AsNaNiO4 (R-3) by r²SCAN+U => principal component of the electric field gradient at the sodium site -1.77 ×10²¹ V/m², Na quadrupolar asymmetry parameter ηQ 0.00, absolute value of the nuclear quadrupole coupling constant of sodium 4.44 MHz, highest Na NQR frequency 2.22 MHz, principal component of the electric field gradient at the nickel site -0.121 ×10²¹ V/m², Ni quadrupolar asymmetry parameter ηQ 0.04
X1-holmium monosilicate by r2SCAN meta-GGA => 11 component of the elastic stiffness tensor in Voigt notation 246 GPa, 12 component of the elastic stiffness tensor in Voigt notation 124 GPa, 13 component of the elastic stiffness tensor in Voigt notation 77.8 GPa, 22 component of the elastic stiffness tensor in Voigt notation 259 GPa, 23 component of the elastic stiffness tensor in Voigt notation 124 GPa, 33 component of the elastic stiffness tensor in Voigt notation 251 GPa
Ga4Ir3La2Pd (P-4m2) by r2SCAN meta-GGA => resistivity–mean free path product along the worst axis 32.1 ×10⁻¹⁶ Ω m²
RbPuH2Cl8 (P-1) by r²SCAN+rVV10 => mh at 20° to [100] 3.1 m_0, m*h (20° off [1−10]) 5.0 m_0
Ba2Mn4O11Y2 (Cmmm) by r²SCAN+U shifted to the HSE06 gap => static refractive index n(0) 2.23, electronic dielectric constant 4.97, 589 nm refractive index 2.35, Δn(λ → ∞) 0.102, optical anisotropy Δn (589 nm) 0.213, Abbe no. 10
Cl8H2NaSb (C2/m) by r²SCAN+rVV10 => absolute value of the nuclear quadrupole coupling constant of antimony 52.6 MHz, highest Sb NQR frequency 15.8 MHz, principal component of the electric field gradient at the hydrogen site 2.27 ×10²¹ V/m², H quadrupolar asymmetry parameter ηQ 0.03, absolute value of the nuclear quadrupole coupling constant of hydrogen 0.157 MHz, highest H NQR frequency 0.119 MHz
Ba3Zn4Al4 (I-43m) by r2SCAN meta-GGA => atomic volume 25 Å³/atom
Ag2CeTe4Tl2 (C2/m) by r²SCAN+rVV10 => number of electrons in occupied 6s states per Tl atom 1.9, normalized first moment of the occupied Tl 6s projected density of states about the VBM -4.96 eV, number of electrons in occupied 6p states per Tl atom 1.1, number of electrons in occupied 4d states per Ag atom 9.9, normalized first moment of the occupied Ag 4d projected density of states about the VBM -4.18 eV, number of electrons in occupied 5d states per Ce atom 2.2
Ca2N5NpTc (Cmc2_1) by r2SCAN meta-GGA => separation of the two highest valence bands in the VBM spin channel 0.00 eV
LaNiAsO (P4/nmm) by r2SCAN meta-GGA => atomic volume 17 Å³/atom
NbO6TaV2 (R3) by r²SCAN+U => principal component of the electric field gradient at the tantalum site -8.60 ×10²¹ V/m², Ta quadrupolar asymmetry parameter ηQ 0.19, absolute value of the nuclear quadrupole coupling constant of tantalum 659 MHz, highest Ta NQR frequency 141 MHz, principal component of the electric field gradient at the niobium site -8.50 ×10²¹ V/m², Nb quadrupolar asymmetry parameter ηQ 0.28
LaMg6Sn6 (Immm) by r2SCAN meta-GGA => ε2 at 3 eV excluding the intraband (Drude) term 20, ε2 at 5 eV excluding the intraband (Drude) term 4.4
InPd4Sn3Sr2 (P-4m2) by r2SCAN meta-GGA => density ρ 7.65 g/cc
MgNb2O6 (P42/mnm) by HSE06 hybrid DFT => calculated electronic band gap 3.6 eV; vs measured: MgNb2O6 (Pbcn): optical gap 4.2 eV (single crystal, 15 K, optical absorption edge)
Cu3PtSr2 (Pmm2) by r2SCAN meta-GGA => 44 component of the elastic stiffness tensor in Voigt notation 26.5 GPa, 55 component of the elastic stiffness tensor in Voigt notation 27.9 GPa, 66 component of the elastic stiffness tensor in Voigt notation 29.3 GPa
InPd2Pt2 (C2/c) by r2SCAN meta-GGA => 11 component of the elastic stiffness tensor in Voigt notation 274 GPa, 12 component of the elastic stiffness tensor in Voigt notation 149 GPa, 13 component of the elastic stiffness tensor in Voigt notation 143 GPa, 22 component of the elastic stiffness tensor in Voigt notation 279 GPa, 23 component of the elastic stiffness tensor in Voigt notation 166 GPa, 33 component of the elastic stiffness tensor in Voigt notation 276 GPa
MgSe2Sr (R-3m) by r²SCAN with spin–orbit coupling => split-off energy Δso 0.40 eV, spin splitting ΔEVB 0.00 meV, VB spin-splitting coefficient α 0.00 eV Å, conduction-electron spin splitting 0.00 meV, coefficient α of the linear-in-k spin splitting in the conduction band 0.00 eV Å
HfAuB (Cmcm) by r2SCAN meta-GGA => Hf 5d partial density of states at the Fermi level per eV per Hf atom 0.43, Au 5d partial density of states at the Fermi level per eV per Au atom 0.058, B 2p partial density of states at the Fermi level per eV per B atom 0.067
AuIr3La2Si4 (P-4m2) by r2SCAN meta-GGA => small-sphere absorption in water over the 400–700 nm range 21 μm²/μm³, small-sphere absorption in water over the 700–1350 nm range 5.8 μm²/μm³
B2Ba2ClO6Yb (P2_1/m) by r2SCAN meta-GGA => magnetization 0.062 T
Fe3Sc2W (P6_3/mmc) by r2SCAN meta-GGA => shear modulus 50.1 GPa, Young's modulus of elasticity 132 GPa, Poisson's ratio 0.32, density ρ 7.97 g/cc, bulk modulus 123 GPa, universal elastic anisotropy index 0.28
Ga2Ni3Pt (Cmmm) by r2SCAN meta-GGA => plasma frequency 4.10 eV, root-mean-square Fermi velocity 4.20 ×10⁵ m/s, electrical resistivity times electron MFP 13.0 ×10⁻¹⁶ Ω m², minimum plasma frequency 3.32 eV, plasma frequency along the direction where it is highest 4.90 eV, ρλ product along the best axis 9.58 ×10⁻¹⁶ Ω m²
Ba2CdAs2 (Cmc21) by r²SCAN+rVV10 shifted to the HSE06 gap => refractive index along the a axis at 589 nm 3.89, refractive index along the b axis at 589 nm 3.62, c-axis refractive index at 589 nm 3.66
NbMnAs2 (Pnma) by r2SCAN meta-GGA => Nb 4d partial density of states at the Fermi level per eV per Nb atom 0.39, Mn 3d partial density of states at the Fermi level per eV per Mn atom 0.38, As 4s partial density of states at the Fermi level per eV per As atom 0.012, As 4p partial density of states at the Fermi level per eV per As atom 0.087